Calculated properties

| Crystal | Symmetry | Case | Method | Remark | Mean electron mass [electron masses] | experiment |
|---|---|---|---|---|---|---|
| defect chalcopyrite HgGa2S4 | I-4 | - | SCAN | - | 0.21 | - |
| GeHf3O8 | C2, monoclinic | strained +3.38% in shear between [001] and [010] | WC | - | 0.81 | - |
| AuNaC2N2 | R-3, rhombohedral | +0.5% (0001) biaxial strain | r2SCAN | - | 0.27 | - |
| tetragonal BiOBr | - | - | optB88-vdW | - | 0.36 | - |
| Ge2NI | Pmn21 | - | PBE | - | 0.55 | - |
| InLiCs2Cl6 | R-3m, rhombohedral | +1.6% (0001) biaxial strain | r2SCAN | - | 0.85 | - |
| ZnCd2CaO4 | P1, triclinic | - | PBE | - | 0.18 | - |
| Pb2ZrTiO6 | Pmm2 | +4.5% biaxial strain in the (001) plane, other dimensions held | LDA | doubtful: the cells may differ in a second way, such as a distortion that only some of them made, so their differences needn't come from the stated change | 0.36 | - |
| CrMg2SeO8 | Amm2, orthorhombic | - | PBEsol | doubtful | 2.77 | - |
| AlScO3 | I4/mcm, tetragonal | - | PBEsol | - | 1.18 | - |
| AlAgO2 | R-3m, rhombohedral | - | PBEsol | - | 0.31 | - |
| SnPbSr2O6 | Fm-3m, cubic | fixed Sr2TiSnO6 cell | mBJ | - | 0.24 | - |
| Mo4S3Se4Te | P3m1 | - | optB88-vdW | doubtful: the gap is so narrow that the bands may be inverted | 0.62 | - |
| h-BN | P63/mmc | at 4.5 GPa | r2SCAN | - | 0.43 | - |
| La2GeSiO7 | Cm, monoclinic | - | PBE | - | 0.56 | - |
| Ca4PSbO | I4mm, tetragonal | +0.8% (001) biaxial strain | PBEsol | - | 0.25 | - |
| rock-salt AgBr | Fm-3m | +1% biaxial strain in the (111) plane | GFN1-xTB (tight binding) | - | 0.61 | unstrained AgBr (Fm-3m): electron mass 0.2818 m_e (cyclotron resonance) |
| SnGeSe2 | Pmc21 | +2% uniaxial strain along [100] | GLLB-SC | doubtful | 0.23 | - |
| BiTlSe2 | R-3m, rhombohedral | - | GLLB-SC | - | 0.15 | - |
| cotunnite-type SrH2 | Pnma | -3.6% biaxial strain in the (001) plane, other dimensions held | RPBE | - | 0.60 | - |
| InAgClBr | Amm2, orthorhombic | under uniaxial strain of -1.5% in the [100] direction | rev-vdW-DF2 | - | 0.39 | - |
| ZnLiPTe4 | I-4, tetragonal | - | BLYP | - | 0.70 | - |
| WMoO6 | P21/m | +1.5% biaxial strain in the (001) plane | rev-vdW-DF2 | - | 0.65 | - |
| ordered SnS0.25Te0.75 | Pm, monoclinic | - | optB88-vdW | doubtful: the gap is so narrow that the bands may be inverted | 0.18 | - |
| ScLiAg2Cl6 | Fm-3m, cubic | at 1.5 GPa | AM05 | - | 0.34 | - |
| ZrHfBa2O6 | Fm-3m, cubic | -1% (001) biaxial strain | PBEsol | - | 0.46 | - |
| ordered W0.25Mo0.75Se2 | Pmm2, orthorhombic | - | r2SCAN+rVV10 | doubtful | 0.89 | - |
| ZrHfSr2O6 | P4/m, tetragonal | - | r2SCAN | - | 0.53 | - |
| Bi4PO4I | C2/m, monoclinic | (010) biaxial strain, ε_∥ = +2%, ε_⊥ = 0 | PBEsol | - | 0.15 | - |
| NbTaNa2O6 | R3, rhombohedral | +2% (0001) biaxial strain | PBE | doubtful | 3.03 | - |
| AlAsO4 | I-4 | - | PBE | - | 0.64 | - |
| SnPbSSe | Pm, monoclinic | -3% (001) biaxial strain | GLLB-SC | - | 0.26 | - |